SrTi3O6 (P4/mmm) by DFT (LDA) → DOS near E_F (about ±0.2 eV) 0.563 states/eV per atom, spin polarisation of the electronic states near the Fermi level 74.69 %, largest local spin magnetic moment μ_spin 1.019 Bohr magnetons
laitakarite (Bi4Se3) (R-3m), +1% biaxial strain parallel to (11-20) by PET-OMat-S+D3(BJ) (machine-learned potential) → atomic volume 30.2 Å3/atom; vs measured: unstrained Bi4Se3 (R-3m): volume 30.08 Å³/atom (diffraction)
ordered SnS0.5Se0.25Te0.25, 2D form, cell parameters taken from Ge4S2SeTe by DFT-PBE → calculated E_g^dir 0.599 eV
HfSnS2Se2, 2D form by hybrid DFT (HSE06) → ionisation energy 6.24 eV
SnGe3 (P3m1), +3% shear strain between [1-100] and [11-20] by HSEsol (remark: doubtful: the step to a band edge, which was taken from another method's bands, may not hold here) → calculated band gap 0.00 eV
Pb3ZrTi2O9 (P4/mmm) by LAK (remark: doubtful: it includes the strain energy of another functional's geometry) → formation energy -2.68 eV atom⁻¹
KYBiTaO6 (P4mm) by PET-OMat-S (machine-learned potential) (remark: doubtful: this method may have relaxed the cell to another structure than the given one) → atomic volume 17.9 Å3/atom
ordered CsSn2Cl2.5Br2.5 (Cm) by DFT-PBE → minimum first-shell distance around Cs 3.732 Å, d_max from Cs to its first coordination shell 3.963 Å
YYbAl2O6 (P-3m1), +1.2% shear deformation between [1-100] and [0001] by DFT (r2SCAN) (remark: 4f levels left out) → m_h* (harmonic average over directions) 1.162 m_0
MoGeSi (I4mm), -1.5% biaxial strain parallel to (001) by DFT (LDA) → DOS near E_F (about ±0.2 eV) 0.142 states/eV per atom, strain energy per atom 9.430 meV per atom, average in-plane normal stress (+ tensile, − compressive) -7.345 GPa, avg. Fermi velocity v_F 4.545 10⁵ m/s
BaPbTi2O6 (Pmm2), +1.5% biaxial strain parallel to (001) by DFT-PBE → m_h* (harmonic average over directions) 0.934 m_0
chalcopyrite CuGaSe2 (I-42d), -1.2% biaxial strain in the (001) plane by mBJ → calculated E_g^dir 1.064 eV; vs measured: unstrained CuGaSe2 (chalcopyrite, I-42d): band gap 1.67 eV (direct)
cubic perovskite barium zirconium oxide by DFT-PBE → calculated band gap 3.15 eV; vs measured: band gap 5.3 eV (cubic perovskite)
CdBe4SSe4 (Imm2) by PET-OMat-S (machine-learned potential) → atomic volume 18.9 Å3/atom
Ga2SeS, sheet, -1% biaxial strain in its plane by HSE03 → calculated band gap 2.96 eV
C15 Au2Na, uniaxial strain ∥ [110]: +1.5% by DFT-PBE → atomic volume 20.9 Å3/atom; vs measured: unstrained Au2Na (Fd-3m): volume 20.16 Å³/atom (diffraction)
Hf3Si3N8 (Pm) by WC → electron band mass 0.65 m_0
MnGe3Se3Te (P4/mmm) by DFT-PBEsol (remark: not the ground state) → atomic volume 21.9 Å3/atom
Na4IrO4 (I4/m) by DFT-PBE → largest local spin magnetic moment μ_spin 1.628 Bohr magnetons
BaAl2ZrO6 (I-42m) by DFT (LDA) → electron band mass 2.04 m_0
Zn7S4Se3 (R3m) by MACE-MPA-0 (machine-learned potential) (remark: without LO-TO splitting) → highest Γ-point phonon frequency 309 cm⁻¹
Pt2NiCuAl5 (P3m1), uniaxial strain ∥ [0001]: +0.75% by DFT-PBEsol → unit-cell edge length a 4.034 Å, lattice constant c 10.33 Å, mass per unit volume 7.384 g/cm^3, mean nearest-neighbour (NN) spacing 2.464 Å, minimum first-shell distance around Ni 2.391 Å, d_max from Ni to its first coordination shell 2.961 Å
beta-bismuth(I) iodide (C2/m), ε = +3% along [100], all other strain components zero by DFT (LDA) → calculated band gap 0.54 eV; vs measured: unstrained BiI (C2/m): band gap 0.09 eV (ARPES)
sinoite (disilicon dinitride oxide), uniaxial strain ∥ [001]: +1% by MS2 → electron band mass 0.45 m_0
SnSi6C7 (R3m), pressure: 8 GPa by DFT-PBE → relative change in volume ΔV/V_0 -3.742 %
TaNb2VO10 (Pm), uniaxial strain ∥ [100]: -1.5% by PBE+D3(BJ) → atomic volume 12.3 Å3/atom
Ru2Ni (P-62m) by vdW-DF (remark: doubtful: it includes the strain energy of another functional's geometry) → formation energy 0.17 eV atom⁻¹
SnSi5C6 (Pm), under biaxial strain of +1.5% in the (001) plane, other dimensions fixed by PBE0@PBE → calculated E_g^dir 2.708 eV
TiSnSi2O8 (C2) by MACE-MPA-0+D3(BJ) (machine-learned potential) → formation energy -2.62 eV atom⁻¹
AuHgPbSb2 (Cm) by PET-MAD-S 1.6 (machine-learned potential) → formation energy 0.05 eV atom⁻¹
boron nitride (BN), 2D form, in-plane strain: +1.5%, biaxial by DFT (r2SCAN) → CBM depth below vacuum 0.83 eV
Ti2Mo2C3Si (P6_3/mmc), -0.8% biaxial strain parallel to (0001) by DFT-PBE → DOS near E_F (about ±0.4 eV) 0.456 states/eV per atom, strain energy per atom 2.024 meV per atom, average in-plane normal stress (+ tensile, − compressive) -3.532 GPa